Simulation summary

Calculations on Ti<sub>4</sub>WC<sub>4</sub> (I4/m, no. 87) with r2SCAN yield a computed band gap of 0.00 eV.
With HSE06, we obtain for Na<sub>6</sub>Ti<sub>2</sub>O<sub>7</sub> (P2/c, no. 13) a computed band gap of 5.01 eV.
With HSE06, we obtain for ZrWO<sub>4</sub> (P2/c, no. 13) a computed band gap of 1.51 eV.
Calculations on NdCBr (C2/m, no. 12) with HSE06 (remark: 4f levels left out) yield a computed band gap of 0.00 eV.
Calculations on KSi<sub>3</sub>As<sub>3</sub> (Pbam, no. 55) with r2SCAN yield a computed band gap of 1.68 eV.
With r2SCAN, we obtain for Rh<sub>2</sub>Sn<sub>5</sub> (C2/c, no. 15) a computed band gap of 0.00 eV.
Calculations on YSc<sub>3</sub>O<sub>6</sub> (Ia-3, no. 206) with HSE06 yield a computed band gap of 5.41 eV.
With r2SCAN, we obtain for ScTiN<sub>2</sub> (R-3m, no. 166) a computed band gap of 0.00 eV.
With r2SCAN, we obtain for Ba<sub>3</sub>Ta<sub>4</sub>O<sub>12</sub> (Im-3m, no. 229) a computed band gap of 0.00 eV.
With HSE06, we obtain for BaSrO2 (R-3m) a computed band gap of 4.00 eV.
Calculations on SrAu<sub>2</sub>SnS<sub>4</sub> (I222, no. 23) with HSE06 yield a computed band gap of 1.55 eV.
When YZnAsO (P4/nmm) is measured, the band gap is 1.9 eV (optical). With HSE06, we obtain for YZnAsO (P4/nmm, no. 129) a computed band gap of 1.81 eV.
Calculations on CaTeO<sub>4</sub> (Pbcn, no. 60) with HSE06 yield a computed band gap of 4.35 eV.
Calculations on β-NaAlO<sub>2</sub> with r2SCAN yield a computed band gap of 4.63 eV.
Experimentally, Bi2S3 (Pnma) has a band gap of 1.3 eV (orthorhombic). With rev-vdW-DF2, we obtain for bismuthinite (Bi<sub>2</sub>S<sub>3</sub>) (Pnma, no. 62) a computed band gap of 1.29 eV.
With HSE06, we obtain for Th<sub>3</sub>Mg<sub>2</sub>Zn<sub>9</sub> (Immm, no. 71) a computed band gap of 0.00 eV.
Calculations on Ba2ZnO3 (Pnma) with r2SCAN yield a computed band gap of 3.03 eV.
Calculations on ThCu2Ge2 (I4/mmm) with r2SCAN yield a computed band gap of 0.00 eV.
Calculations on MgTeO4 (P21/c) with HSE06 yield a computed band gap of 3.30 eV.
With HSE06, we obtain for ZrP<sub>2</sub>Se<sub>6</sub> (R3, no. 146) a computed band gap of 2.26 eV.
With r2SCAN, we obtain for Lu3AlO6 (R-3) a computed band gap of 4.96 eV.
Calculations on tetragonal HfNbO4 (I4_1md) with HSE06 yield a computed band gap of 1.52 eV.
With HSE06, we obtain for Cs<sub>2</sub>Ba<sub>2</sub>O<sub>3</sub> (P2<sub>1</sub>/c, no. 14) a computed band gap of 2.91 eV.
With HSE06, we obtain for Ca<sub>3</sub>MgTe<sub>4</sub> (Cmmm, no. 65) a computed band gap of 2.22 eV.